Compound  Symmetry  System  Method  Atomic volume [Å³/atom]  expt.
GaTi₃N₄  P3m1  ISPIN = 1  DFT (r2SCAN)  10.0  -
AuGeNbO₅  P-3  -  DFT (r2SCAN)  12.0  -
YMn3Cu2  P6/mmm  -  DFT (r2SCAN)  16.6  -
Sr₃YGaN₄  P-1  ISPIN = 1  DFT (r2SCAN)  17.2  -
Sn₄Si  P-6m2  -  DFT (r2SCAN)  36.4  -
RuTa₂O₇  C2/c  -  r2SCAN+rVV10  11.4  -
PaP  Fm-3m  -  DFT (r2SCAN)  22.1  -
GeIr₂O₇  P2₁/c  -  r2SCAN+rVV10  10.4  -
SrMo₆Se₆  P-3  -  r2SCAN+rVV10  22.6  -
Fe₃Al₈  Cmcm  -  DFT (r2SCAN)  13.8  -
Cu2ZrO4  P-1  -  DFT (r2SCAN)  12.7  -
Mn₅GaSe₈  F-43m  -  DFT (r2SCAN)  22.2  -
Cu3AlAs2  Cm  no spin  r2SCAN+rVV10  16.9  -
MgVCrCuZnSn  P4/mmm  -  DFT (r2SCAN)  16.0  -
InSnTe  R-3m  -  DFT (r2SCAN)  37.1  -
SbO(AsO₄)  P2₁2₁2₁  -  DFT (r2SCAN)  14.2  volume 14.04 Å³/atom (diffraction)